Cs2MnNp2S6 (#12) was studied in r2SCAN+rVV10, where its largest spin magnetic moment in an atom-centered sphere equals 4.40 μ_B.
Hf2Co2Ag (#127) was studied in r²SCAN, where its largest spin magnetic moment in an atom-centered sphere equals 1.23 μ_B, its average spin splitting within 1 eV below the valence band maximum equals 0.069 eV, its splitting between spin-up and spin-down bands averaged over the bottom 1 eV of empty states equals 0.067 eV, its largest transport spin polarization equals 35 % and its energy change from the most favourable altermagnetic order to the most favourable competing order equals 14 meV per magnetic atom.
Ta3VMn2 (P4/mmm) was studied in r²SCAN, where its largest spin magnetic moment in an atom-centered sphere equals 0.59 μ_B.
K2Fe2O(AsO4)2 (#62) was studied in r2SCAN+U, where its largest spin magnetic moment in an atom-centered sphere equals 3.94 μ_B, its average spin splitting within 1 eV below the valence band maximum equals 0.001 eV, its splitting between spin-up and spin-down bands averaged over the bottom 1 eV of empty states equals 0.00 eV and its energy change from the most favourable altermagnetic order to the most favourable competing order equals 0.0 meV per magnetic atom.
La2MnIr3Si4 (#115) was studied in r²SCAN, where its largest spin magnetic moment in an atom-centered sphere equals 3.40 μ_B.
Rb2UPo3 (#12) was studied in r2SCAN+rVV10, where its largest spin magnetic moment in an atom-centered sphere equals 2.38 μ_B.
Within r²SCAN, La3NiAlS7 (P63) is found to have a largest spin magnetic moment in an atom-centered sphere of 1.39 μ_B, an average spin splitting within 1 eV below the valence band maximum of 0.015 eV, a splitting between spin-up and spin-down bands averaged over the bottom 1 eV of empty states of 0.007 eV and an energy change from the most favourable altermagnetic order to the most favourable competing order of 0.2 meV per magnetic atom.
Within r2SCAN+U, LiCrSi2O6 (#15) is found to have a largest spin magnetic moment in an atom-centered sphere of 2.40 μ_B. In the lab, LiCrSi2O6 (P21/c) shows an ordered moment of 2.06 μB (for Cr, by neutron diffraction).
Within r²SCAN, Cu3Ti3NbO12 (#148) is found to have a largest spin magnetic moment in an atom-centered sphere of 0.63 μ_B.
VFeSi2 (#71) was studied in r²SCAN, where its largest spin magnetic moment in an atom-centered sphere equals 1.60 μ_B and its energy change from the most favourable altermagnetic order to the most favourable competing order equals -67 meV per magnetic atom.
SrMnIrP2 (#119) was studied in r²SCAN, where its largest spin magnetic moment in an atom-centered sphere equals 2.99 μ_B.
RbMnAs2O7 (P-1) was studied in r2SCAN+U, where its largest spin magnetic moment in an atom-centered sphere equals 3.36 μ_B.
Within r²SCAN, Fe5NiIr6 (Cmmm) is found to have a largest spin magnetic moment in an atom-centered sphere of 3.35 μ_B.
MnNbF6 (Fm-3m) was studied in r2SCAN+U, where its largest spin magnetic moment in an atom-centered sphere equals 4.24 μ_B.
Within r2SCAN+U, Li2CrCl4 (#15) is found to have a largest spin magnetic moment in an atom-centered sphere of 3.46 μ_B, an average spin splitting within 1 eV below the valence band maximum of 0.008 eV, a splitting between spin-up and spin-down bands averaged over the bottom 1 eV of empty states of 0.005 eV and an energy change from the most favourable altermagnetic order to the most favourable competing order of 0.1 meV per magnetic atom.
CaY2Sc (#123) was studied in r²SCAN, where its largest spin magnetic moment in an atom-centered sphere equals 0.40 μ_B.
Mn2Rh (#62) was studied in r²SCAN, where its largest spin magnetic moment in an atom-centered sphere equals 3.83 μ_B and its energy change from the most favourable altermagnetic order to the most favourable competing order equals -122 meV per magnetic atom.
MgHgNpI6 (P312) was studied in r2SCAN+rVV10, where its largest spin magnetic moment in an atom-centered sphere equals 3.24 μ_B.
NbV2Sn (#123) was studied in r²SCAN, where its largest spin magnetic moment in an atom-centered sphere equals 1.72 μ_B.
Within r²SCAN, MnGa4Al (I4/mcm) is found to have a largest spin magnetic moment in an atom-centered sphere of 2.76 μ_B.
Ni2VTe2Se (P21/m) was studied in r2SCAN+rVV10, where its largest spin magnetic moment in an atom-centered sphere equals 1.21 μ_B.
Within r²SCAN, Ti2Zn3 (#139) is found to have a largest spin magnetic moment in an atom-centered sphere of 0.76 μ_B.
Within r²SCAN, Zn2GaCr3Se8 (#166) is found to have a largest spin magnetic moment in an atom-centered sphere of 2.90 μ_B.
Within r²SCAN, TaCrAl (#74) is found to have a largest spin magnetic moment in an atom-centered sphere of 2.22 μ_B and an energy change from the most favourable altermagnetic order to the most favourable competing order of -95 meV per magnetic atom.